First-principles data

Hf3NbO8 in P4/mmm was studied in MACE-MPA-0 (machine-learned potential), where its formation energy equals -3.37 eV/atom. Within PET-OMAD-S (machine-learned potential), Cs4TiSe4 in P-43m is found to have a formation energy of -1.21 eV/atom. Mn6PbGeC2 in P4/mmm was studied in MACE-MPA-0 (machine-learned potential), where its formation energy equals -0.04 eV/atom. Au4InBi in R3 was studied in PET-OMat-S (machine-learned potential), where its formation energy equals -0.08 eV/atom. HfSi2N4 in I-42d was studied in RPBE, where its formation energy equals -0.97 eV/atom. Within r2SCAN meta-GGA, Sn2CGe in R3m (remark: doubtful: it includes the strain energy of another functional's geometry) is found to have a formation energy of 0.41 eV/atom. Within r2SCAN+D4, Bi4O4Cl3Br in Amm2 (remark: doubtful: it includes the strain energy of another functional's geometry) is found to have a formation energy of -1.48 eV/atom. Within DFT-LDA, Ge4SSe3 in Pm (remark: doubtful: it includes the strain energy of another functional's geometry) is found to have a formation energy of -0.24 eV/atom. Within r2SCAN+rVV10, MnSbTe3 in C2/m (remark: doubtful: it includes the strain energy of another functional's geometry) is found to have a formation energy of -0.16 eV/atom. Si4GeSn3 in Cm was studied in r2SCAN meta-GGA, where its formation energy equals 0.15 eV/atom. SnSi2Ge3 in Cm (Cm ordering, 44% unlike pairs) was studied in DFT-LDA, where its formation energy equals 0.07 eV/atom. Within DFT (PBEsol), Si3C2Ge in Imm2 is found to have a formation energy of 0.09 eV/atom. Within DFT (PBEsol), SrHf7 in Pmm2 is found to have a formation energy of 0.25 eV/atom. Within MACE-MPA-0 (machine-learned potential), CaAl2PbO6 in P4/mmm is found to have a formation energy of -2.36 eV/atom. HfTi3VN5 in Cm was studied in DFT (PBE), where its formation energy equals -1.59 eV/atom. Within PBE+D3(BJ), Re2S3Te in Imm2 is found to have a formation energy of -0.30 eV/atom. Within DFT (PBEsol), TaNbRu2 in P4/mmm is found to have a formation energy of -0.25 eV/atom. Within PET-MAD-S 1.6 (machine-learned potential), SrGeN2 in P4/nmm is found to have a formation energy of -0.58 eV/atom. Within vdW-DF-C09, GeS in P63mc is found to have a formation energy of -0.33 eV/atom. As measured, GeS (orthorhombic, Pnma) has a formation enthalpy of -69 kJ/mol. Within LAK, Mg2VO4 in Fd-3m (FM state) (remark: doubtful: it includes the strain energy of another functional's geometry) is found to have a formation energy of -2.89 eV/atom. Pb5Ge3Si2 in Cm was studied in PET-MAD-S 1.6 (machine-learned potential), where its formation energy equals 0.28 eV/atom. Au3CuSi4 in P2/m was studied in PET-MAD-S 1.6 (machine-learned potential), where its formation energy equals 0.17 eV/atom. Within DFT (PBEsol), TaSiC2 in P63mc is found to have a formation energy of 0.11 eV/atom. Within rSCAN, PbZnSe2 in P3m1 (remark: doubtful: it includes the strain energy of another functional's geometry) is found to have a formation energy of -0.59 eV/atom. Within PET-OMat-S (machine-learned potential), ScNbGe4 in I422 is found to have a formation energy of -0.16 eV/atom. Within DFT (PBEsol), ErYAg6 in R-3m is found to have a formation energy of -0.22 eV/atom. Ru4Ge3Si in R3 was studied in DFT (PBE), where its formation energy equals -0.34 eV/atom. Within LAK, H2PbCo2As2O10 in C2/m (remark: doubtful: it includes the strain energy of another functional's geometry) is found to have a formation energy of -1.42 eV/atom. Mg2CdZnSe4 in P3m1 was studied in PW91 (remark: doubtful: it includes the strain energy of another functional's geometry), where its formation energy equals -0.97 eV/atom. gamma-GeTe in Pnma was studied in r2SCAN+rVV10, where its formation energy equals -0.02 eV/atom. Experiment gives GeTe (R3m) a formation enthalpy of -49.5 kJ/mol (powder, 298 K). Within vdW-DF-cx, CaGa2Si2O8 in P-3c1 (remark: doubtful: it includes the strain energy of another functional's geometry) is found to have a formation energy of -2.57 eV/atom. L12-ordered Fe3Pt was studied in DFT (PBEsol), where its formation energy equals -0.04 eV/atom.